AsGa4In3P6 (space group R3m); r2SCAN0; calculated min. direct gap: 2.415 eV
ClScTe (space group Pmmn); HSE06+D3; calculated min. direct gap: 1.473 eV; modulus of rigidity (Hill average): 10.30 GPa; VRH Young's modulus: 26.85 GPa; VRH Poisson's ratio: 0.304
Au2BiScSe4 (space group Amm2); HSE06; calculated min. direct gap: 0.885 eV; median photon energy hν for optical transitions: 3.409 eV
GaInS3 (space group P6_1), biaxial ε_∥ = +2%, (0001) plane; r2SCAN; calculated min. direct gap: 2.633 eV; vs experiment: unstrained GaInS3 (P61): band gap 2.73 eV (imaging spectroscopic ellipsometry)
Y3TaO7 (space group Cmcm), -1% biaxial strain in the (010) plane; HSE06; calculated min. direct gap: 5.114 eV
ScTaO4 (space group Cmmm); PBEsol; calculated min. direct gap: 2.542 eV
C5H4N2O3Te2 (space group P-1); r2SCAN+D3(BJ); calculated min. direct gap: 2.154 eV
BiPTeZn (space group R-3m), biaxial ε_∥ = -0.5%, (0001) plane; HSE06+D3; calculated min. direct gap: 1.035 eV
ordered Sr0.75Ca0.25CdO2 (space group Pm), lattice parameters set to Sr3CaZn4O8 values; PBEsol; calculated min. direct gap: 0.955 eV
Al2LuO6Y (space group P-3m1); PBE0-1/3; calculated min. direct gap: 7.234 eV; median photon energy hν for optical transitions: 13.97 eV
Au3CuO8Rb4 (space group Cm), under an applied pressure of 1 GPa; HSE06 (remark: doubtful: two programs disagree under PBEsol); calculated min. direct gap: 2.463 eV
Cd3S2Te (space group Cm), biaxial ε_∥ = +4.5%, (001) plane; PBE0-1/3; calculated min. direct gap: 2.560 eV
C5H4N2O3S2 (space group P-1); HSE06+D3(BJ); calculated min. direct gap: 3.322 eV
O8Si3Ti (space group Cmmm); DD-PBE0; calculated min. direct gap: 4.027 eV
AlNbO6Sr2 (space group P4/mmm); HSE06@PBE; calculated min. direct gap: 3.084 eV
AuRhO2 (space group R-3m), +3.6% shear strain between [1-100] and [0001]; SCAN0 (remark: doubtful); calculated min. direct gap: 3.452 eV
O2Si (space group P6_322), -2.4% uniaxial strain parallel to [0001]; RS-DDH; calculated min. direct gap: 9.965 eV; vs experiment: unstrained O2Si (P42/mnm): optical gap 8.75 eV (single crystal, 290 K, optical absorption threshold)
C14H16Cl2N2O6 (space group P-1); evGW@r2SCAN; calculated min. direct gap: 4.811 eV
CO2 (space group Pbcn), at 2 GPa; HSE06+D3; calculated min. direct gap: 8.479 eV
YLu2TaO7 (space group Cmcm), +2.25% biaxial strain in the (001) plane; PBEsol; calculated min. direct gap: 3.115 eV
N4SnY2Zn (space group I-42m); r2SCANh; calculated min. direct gap: 2.558 eV
As6BiK3Se12 (space group P-3); r2SCANh; calculated min. direct gap: 2.358 eV
LaN2OTa (space group Fmmm), biaxial ε_∥ = +0.75%, (001) plane; r2SCAN; calculated min. direct gap: 1.038 eV; vs experiment: unstrained LaN2OTa (alloy, Imma): band gap 2.0 eV (optical measurement)
CsBiS2 (space group R3m); evGW0@PBEsol; calculated min. direct gap: 2.312 eV; vs experiment: CsBiS2 (β, CsSbS2 type, P21/c): band gap 1.43 eV
C9H8BrNO2 (space group P-1), under an applied pressure of 8 GPa; HSE06+D3; calculated min. direct gap: 2.217 eV; reciprocal of the direction-averaged inverse hole effective mass: 0.748 m₀
ITe2 (space group C2/m); rev-vdW-DF2 (remark: doubtful: the gap is so narrow that the bands may be crossed or inverted); calculated min. direct gap: 0.464 eV
F6Li2Si (space group P321), lattice parameters set to Li2GeF6 values; HSE06; calculated min. direct gap: 10.62 eV
AsCo2GaNb2 (space group I-42d); HSE06; calculated min. direct gap: 1.130 eV
CdI3 (space group C2); DD-r2SCANH; calculated min. direct gap: 3.525 eV; median photon energy hν for optical transitions: 7.280 eV
zincblende Si0.5Ge0.5, +2% uniaxial strain parallel to [001]; GFN1-xTB (tight binding); calculated min. direct gap: 1.835 eV
BiCs2Na (space group P6_3/mmc); B3LYP; calculated min. direct gap: 0.974 eV
ordered Hf0.5Ti0.5MoO5 (space group P-1), +1.6% uniaxial strain parallel to [001]; HSE06; calculated min. direct gap: 3.815 eV; energy relative to the unstrained structure: 2.844 meV atom⁻¹; σ_uniaxial (tensile > 0): 3.599 GPa